DFT results

PET-OMAD-S (machine-learned potential) run on tetragonal RuCuAl₄ (I422, No. 97) finished: bulk modulus = 98 GPa
r2SCAN+rVV10 run on D022 titanium trialuminide finished: D(E) averaged from about 0.4 eV below to about 0.4 eV above EF = 0.412 states/eV per atom
PBE+D3(BJ) run on trigonal PtAsBr (P3m1, No. 156) finished: V/N = 21.9 Å³/atom
AM05 run on Mg2HfSiAs4 (I-4) (remark: doubtful: it includes the strain energy of another functional's geometry) finished: heat of formation = -0.32 eV atom⁻¹
DFT-PBEsol run on trigonal SnGeTi₂O₈ (P3, No. 143) (remark: doubtful) finished: average electron effective mass = 1.99 m_0
MACE-MPA-0 (machine-learned potential) run on trigonal ditantalum nitride (Ta₂N) (P3̄m1, No. 164), selenium on the nitrogen site (Se_N), 1-in-9 replacement finished: ΔE_sub = 3.72 eV
DFT-r2SCAN run on tetragonal CsAgF₃ (I4/mcm, No. 140), potassium on the cesium site (K_Cs), 1-in-6 replacement finished: a-axis lattice constant = 6.305 Å, c = 8.689 Å, doped-site bond distance d_avg, averaged over the 12 nearest neighbours = 3.058 Å, relative change in volume per atom = -1.673 %
DFT-HSE06 run on CrBr3 (R-3) finished: calculated bandgap = 2.79 eV [lab value: optical gap = 1.68 eV (4.2 K, optical absorption)]